Computed values

compound, space group, case, method, remark, result, lab value
Mn6SiSnC2, P4/mmm, -, r2SCAN meta-GGA, -, density of states within about 0.2 eV of the Fermi energy 0.791 states/eV per atom; spin polarization around the Fermi energy -34.64 %; largest local spin magnetic moment μ_spin 2.675 μ_B, -
Ti4C3N, No. 221, +1.6% biaxial strain in the (001) plane, WC, -, density of states within about 0.2 eV of the Fermi energy 0.228 states/eV per atom, -
InBAsSb, Pm, -, r2SCAN+rVV10, -, density of states within about 0.2 eV of the Fermi energy 0.292 states/eV per atom, -
θ-Ni2Si, P63/mmc, -, DFT-LDA, -, density of states within about 0.2 eV of the Fermi energy 0.534 states/eV per atom, -
Ni3Sn4, C2/m, "+1% biaxial strain in the (001) plane, other dimensions held", AM05, -, density of states within about 0.2 eV of the Fermi energy 0.425 states/eV per atom, -
Ga2Pd2Sm, No. 139, +2% biaxial strain in the (110) plane, DFT-LDA, -, density of states within about 0.2 eV of the Fermi energy 2.405 states/eV per atom; spin polarization around the Fermi energy 78.24 %; largest local spin magnetic moment μ_spin 5.466 μ_B; total energy per atom referenced to zero strain 7.354 meV per atom; average in-plane stress (σxx + σyy)/2 (tensile > 0) 3.311 GPa, -
Ir2Co3Cr3, No. 187, -0.8% biaxial strain in the (0001) plane, DFT (PBE), -, density of states within about 0.2 eV of the Fermi energy 1.034 states/eV per atom, -
Pb2FeTaO6, Pmm2, +2% biaxial strain in the (010) plane, DFT (PBE), not the ground state, density of states within about 0.2 eV of the Fermi energy 0.175 states/eV per atom; spin polarization around the Fermi energy -47.23 %; largest local spin magnetic moment μ_spin 3.725 μ_B; total energy per atom referenced to zero strain 4.854 meV per atom; average in-plane stress (σxx + σyy)/2 (tensile > 0) 3.132 GPa, "unstrained Pb2FeTaO6 (alloy, R3m): ordered moment = 3.08 μB (for Fe, 10 K, neutron powder diffraction)"
NiPtCoCu, No. 47, -, optB88-vdW, -, density of states within about 0.2 eV of the Fermi energy 1.344 states/eV per atom; spin polarization around the Fermi energy -63.49 %; largest local spin magnetic moment μ_spin 1.721 μ_B, -
Sn2Cu3Ni3, No. 160, -, DFT-LDA, -, density of states within about 0.2 eV of the Fermi energy 0.451 states/eV per atom, -
ZrTaTe4, No. 10, on the lattice of TaPtTe4, optB86b-vdW, -, density of states within about 0.2 eV of the Fermi energy 0.599 states/eV per atom, -
1T-nickel ditelluride, -, "-3% uniaxial strain along [0001], other dimensions held", PBE+D3(BJ), -, density of states within about 0.2 eV of the Fermi energy 0.505 states/eV per atom; average vF 6.230 10⁵ m/s; total energy per atom referenced to zero strain 6.454 meV per atom; longitudinal stress in uniaxial tension (+) or compression (−) -3.144 GPa, -
RuHfSr2O6, No. 123, -, WC, -, density of states within about 0.2 eV of the Fermi energy 0.284 states/eV per atom; spin polarization around the Fermi energy -38.34 %; largest local spin magnetic moment μ_spin 1.285 μ_B, -
Sc2SeTe2, No. 8, -, PBE+D3(BJ), doubtful, density of states within about 0.2 eV of the Fermi energy 0.240 states/eV per atom, -
Ni2OTe, No. 156, -, r2SCAN meta-GGA, -, density of states within about 0.2 eV of the Fermi energy 0.821 states/eV per atom; average vF 3.599 10⁵ m/s, -
L12 Al3Lu, -, -, DFT (PBE), doubtful, density of states within about 0.2 eV of the Fermi energy 0.342 states/eV per atom, -